Simulation summary

DFT (PBE) gives SnCs2I6 double perovskite (-1.5% [111] uniaxial strain) an atomic volume of 48.2 Å³ per atom. When unstrained SnCs2I6 (Fm-3m) is measured, the volume is 43.67 Å³/atom (293 K, diffraction).

DFT (PBE) gives tetragonal TaP (I41md, #109) (applied [100]–[001] shear of +3.38%) a ΔE vs. the undeformed cell of 6.040 meV atom⁻¹ and a stress in shear of 3.717 GPa.